DFT results

We ran GGA-PBEsol on In4Ga3N2As5 (R3m) and found that its density of states within about 0.4 eV of the Fermi energy is 0.159 states/eV per atom.
When WV2 (I41/amd) is calculated with HSE, the density of states within about 0.4 eV of the Fermi energy is 0.406 states/eV per atom.
We ran rVV10 on TiNbS (P4/nmm) and found that its density of states within about 0.4 eV of the Fermi energy is 0.661 states/eV per atom and its highest zone-center phonon frequency of the computed cell is 332.6 cm^-1.
We ran DFT-LDA on ZrTi2O (Cmmm) and found that its density of states within about 0.4 eV of the Fermi energy is 0.655 states/eV per atom.
We ran HSE on Y3Zn2In (P4/mmm) and found that its density of states within about 0.4 eV of the Fermi energy is 0.559 states/eV per atom.
We ran r²SCAN on Gd2La2O3N (Pm) and found that its density of states within about 0.4 eV of the Fermi energy is 0.311 states/eV per atom, its spin polarisation near the Fermi level is -3.83 %, its arithmetic mean of the Voigt and Reuss shear moduli is 82.23 GPa, its modulus of elasticity (Hill average) is 206.2 GPa, its highest zone-center phonon frequency of the computed cell is 413.4 cm^-1 and its largest single-site spin moment (m_max) is 6.940 μ_B.
We ran HSE on Sc5TiW2Zn4 (I4mm) and found that its density of states within about 0.4 eV of the Fermi energy is 0.792 states/eV per atom.
When SrCaZn4Bi4 (C2/m) is calculated with rMS-RPBEl, the density of states within about 0.4 eV of the Fermi energy is 0.089 states/eV per atom.
We ran HSE on CoNi3Si8 (Pm-3m) (-2.25% uniaxial strain along [110]) and found that its density of states within about 0.4 eV of the Fermi energy is 0.105 states/eV per atom.
When PbSiGe4 (Cc) is calculated with TM, the density of states within about 0.4 eV of the Fermi energy is 0.062 states/eV per atom.
We ran GGA-PBEsol on Y2Hf2Ru3Ir (I4mm) and found that its density of states within about 0.4 eV of the Fermi energy is 0.316 states/eV per atom, its arithmetic mean of the Voigt and Reuss shear moduli is 76.26 GPa, its modulus of elasticity (Hill average) is 198.8 GPa, its highest zone-center phonon frequency of the computed cell is 222.8 cm^-1, its excess enthalpy over a mechanical mixture of P4/mmm YHfIr2 and P4/mmm YHfRu2 is -30.35 meV atom⁻¹ and its Hill-averaged Poisson ratio is 0.303.
When Ta8Co2SiGe (P422) is calculated with GGA-PBEsol, the density of states within about 0.4 eV of the Fermi energy is 0.830 states/eV per atom, the arithmetic mean of the Voigt and Reuss shear moduli is 104.1 GPa, the modulus of elasticity (Hill average) is 271.5 GPa, the highest zone-center phonon frequency of the computed cell is 435.7 cm^-1, the excess enthalpy over a mechanical mixture of I422 Ta4CoSi and I422 Ta4CoGe is -2.379 meV atom⁻¹ and the Hill-averaged Poisson ratio is 0.304.
When InGa6N4Sb3 (Cm) is calculated with r²SCAN, the density of states within about 0.4 eV of the Fermi energy is 0.220 states/eV per atom.
When V4Pd (Fmmm) is calculated with r2SCAN+rVV10, the density of states within about 0.4 eV of the Fermi energy is 1.217 states/eV per atom.
When Y6Cd2AlIn3 (I4mm) is calculated with HSE, the density of states within about 0.4 eV of the Fermi energy is 0.473 states/eV per atom.
When cubic rhenium trioxide is calculated with GGA-PBEsol, the density of states within about 0.4 eV of the Fermi energy is 0.216 states/eV per atom, the Drude plasma energy ħω_p averaged over directions is 5.805 eV and the direction-averaged ρλ is 13.04 10⁻¹⁶ Ω m². In experiments on it, the plasma energy is 5.5 eV (by Drude analysis of optical data, on a bulk sample).
We ran N12 on hcp palladium (P6_3/mmc) and found that its density of states within about 0.4 eV of the Fermi energy is 1.960 states/eV per atom, its Drude plasma energy ħω_p averaged over directions is 6.297 eV, its free-carrier plasma energy in the c direction is 6.315 eV, its direction-averaged ρλ is 4.234 10⁻¹⁶ Ω m², its ρλ figure of merit for basal-plane transport is 4.031 10⁻¹⁶ Ω m² and its ρλ product along [001] is 4.708 10⁻¹⁶ Ω m². Measurements on Pd (Fm-3m) find a plasma energy of 5.46 eV (Drude fit by eye to infrared optical constants).
When TiVRu2 (P4/mmm) is calculated with DFT-LDA, the density of states within about 0.4 eV of the Fermi energy is 1.140 states/eV per atom and the excess enthalpy over a mechanical mixture of Pm-3m VRu and Pm-3m TiRu is 7.862 meV atom⁻¹.
We ran DFT-LDA on ZrTi3P2Se4 (Pm) and found that its density of states within about 0.4 eV of the Fermi energy is 0.406 states/eV per atom.
When TiNb5W2Al4 (I4mm) is calculated with r2SCAN+SOC, the density of states within about 0.4 eV of the Fermi energy is 0.672 states/eV per atom.
When molybdenum (Mo) (Im-3m) is calculated with HSE, the density of states within about 0.4 eV of the Fermi energy is 0.472 states/eV per atom.
When LaZrGe (Fmmm) is calculated with r2SCAN-L, the density of states within about 0.4 eV of the Fermi energy is 1.266 states/eV per atom.
When CrAu5 (Pmmm) is calculated with MS0, the density of states within about 0.4 eV of the Fermi energy is 0.366 states/eV per atom and the largest single-site spin moment (m_max) is 3.771 μ_B.
We ran HISS+SOC on NbWS4 (P2/m) and found that its density of states within about 0.4 eV of the Fermi energy is 0.379 states/eV per atom.
When AlB2-type YB2 (P6/mmm) is calculated with r²SCAN, the density of states within about 0.4 eV of the Fermi energy is 0.296 states/eV per atom, the Drude plasma energy ħω_p averaged over directions is 5.208 eV, the basal-plane Drude plasma energy ħω_p is 5.399 eV, the free-carrier plasma energy in the c direction is 4.805 eV, the direction-averaged ρλ is 12.23 10⁻¹⁶ Ω m² and the ρλ figure of merit for basal-plane transport is 11.18 10⁻¹⁶ Ω m².
We ran optB88-vdW on ordered ZrTe0.5Se0.5 (Imma) and found that its density of states within about 0.4 eV of the Fermi energy is 0.631 states/eV per atom and its excess enthalpy over a mechanical mixture of P4/nmm ZrSe and P4/nmm ZrTe is 19.82 meV atom⁻¹.
We ran vdW-DF-cx on Ta3AgAu2 (C2/m) and found that its density of states within about 0.4 eV of the Fermi energy is 0.796 states/eV per atom and its excess enthalpy over a mechanical mixture of P4/mmm TaAu and P4/mmm TaAg is -12.46 meV atom⁻¹.
We ran optPBE-vdW on LuBiO2 (R-3m) and found that its density of states within about 0.4 eV of the Fermi energy is 0.165 states/eV per atom.
We ran HISS on ZrTaB4 (P6/mmm) (1 + 1 superlattice) and found that its density of states within about 0.4 eV of the Fermi energy is 0.191 states/eV per atom.
When AgMgZn4 (P-6) is calculated with rVV10, the density of states within about 0.4 eV of the Fermi energy is 0.259 states/eV per atom.
We ran HSE on LaY4Ta2O12 (Cm) (remark: doubtful: a missing or small moment may come from starting with too little spin, or none) and found that its density of states within about 0.4 eV of the Fermi energy is 0.061 states/eV per atom.
We ran r²SCAN on Ta3NbPt (Cm) and found that its density of states within about 0.4 eV of the Fermi energy is 0.737 states/eV per atom, its highest zone-center phonon frequency of the computed cell is 226.4 cm^-1 and its excess enthalpy over a mechanical mixture of I4/m Ta4Pt and I4/m Nb4Pt is -0.277 meV atom⁻¹.